Computed values

Pb2HfSnO6 (R3) by r2SCAN meta-GGA => length of lattice vector a 5.796 Å, c-axis length 14.27 Å
GdNi4Si (Cmmm) by DFT (PBEsol) => length of lattice vector a 5.014 Å, b-axis lattice constant 8.103 Å, c-axis length 3.907 Å, density ρ 8.790 g/cm³, mean nearest-neighbor separation 2.425 Å, average distance from Si to its 8 nearest neighbors 2.362 Å
MgCd5Te6 (P2) by r2SCAN meta-GGA => length of lattice vector a 6.567 Å, b-axis lattice constant 6.567 Å, c-axis length 10.29 Å
Pd2Al (Pnma), molybdenum-for-palladium substitution (MoPd) (site 2 of 2), 6.25% Mo substitution by r2SCAN meta-GGA => length of lattice vector a 5.383 Å, b-axis lattice constant 4.113 Å, c-axis length 7.808 Å, mean dopant-site bond length (CN = 13) 2.804 Å, volumetric strain based on volume per atom 0.495 %
Pd2Si (P31m), As substituting for Pd (4-fold site), 1 in 18 by r2SCAN meta-GGA => length of lattice vector a 6.520 Å, c-axis length 3.541 Å, mean dopant-site bond length (CN = 4) 2.565 Å, volumetric strain based on volume per atom 2.377 %
InSnSb2 (R-3m), Ga substituting for In, 1 in 7 by r2SCAN meta-GGA => length of lattice vector a 4.315 Å, c-axis length 21.01 Å, mean dopant-site bond length (CN = 6) 2.952 Å, volumetric strain based on volume per atom -1.138 %
ScNiSn (Pnma) by r2SCAN meta-GGA => length of lattice vector a 6.673 Å, b-axis lattice constant 4.347 Å, c-axis length 7.442 Å, density ρ 6.842 g/cm³, mean nearest-neighbor separation 2.636 Å, shortest interatomic distance 2.516 Å [measured: a = 6.637 Å (X-ray diffraction, on the paper's own axes)]
Rb2CrF5 (P4/mmm), sulfur-for-fluorine substitution (SF) (2-fold site), substituted fraction x = 1/20 by r2SCAN meta-GGA => length of lattice vector a 6.369 Å, c-axis length 3.973 Å, mean dopant-site bond length (CN = 2) 2.235 Å, volumetric strain based on volume per atom 7.389 %
Ca3Au4Zn2In2 (P-3m1) by r2SCAN meta-GGA => length of lattice vector a 4.598 Å, c-axis length 13.79 Å
Ag5Sn (R32), lead-for-silver substitution (PbAg) (next to 10 Ag and 2 Sn), substituted fraction x = 1/20 by r2SCAN meta-GGA => length of lattice vector a 5.176 Å, c-axis length 14.56 Å, mean dopant-site bond length (CN = 12) 3.069 Å, volumetric strain based on volume per atom 3.144 %
Tl4SiS4 (Cc) by HSE06 hybrid DFT => length of lattice vector a 12.89 Å, b-axis lattice constant 11.70 Å, c-axis length 7.835 Å [measured: a = 12.518, b = 11.241, c = 7.567 Å (crystal structure determination by diffraction, on the paper's own axes)]
chalcopyrite zinc germanium phosphide (I-42d), platinum-for-germanium substitution (PtGe), substituted fraction x = 1/8 by r2SCAN meta-GGA => length of lattice vector a 5.465 Å, c-axis length 10.62 Å, mean dopant-site bond length (CN = 4) 2.297 Å, volumetric strain based on volume per atom -0.408 %
Ta4InC3 (P63/mmc), germanium-for-carbon substitution (GeC) (site 1 of 2), 5.56% Ge substitution by r2SCAN meta-GGA => length of lattice vector a 3.175 Å, c-axis length 25.02 Å, mean dopant-site bond length (CN = 6) 2.457 Å, volumetric strain based on volume per atom 2.168 %
Ti2Ir2Co2ZnGa (P-4m2) by r2SCAN meta-GGA => length of lattice vector a 4.236 Å, c-axis length 5.968 Å
MgAg2Cu, slab model of the (100) surface, t_film ≈ 10 Å, surface ∥ parent {110}_tet by DFT (PBEsol) => length of lattice vector a 4.016 Å, b-axis lattice constant 7.747 Å, mean nearest-neighbor separation 2.730 Å, thickness between the outermost atoms 8.241 Å
Ta2CrB6 (P6/mmm), aluminum-for-boron substitution (AlB) (site 1 of 2), substituted fraction x = 1/24 by r2SCAN meta-GGA => length of lattice vector a 3.110 Å, c-axis length 9.701 Å, mean dopant-site bond length (CN = 3) 1.946 Å, volumetric strain based on volume per atom 3.161 %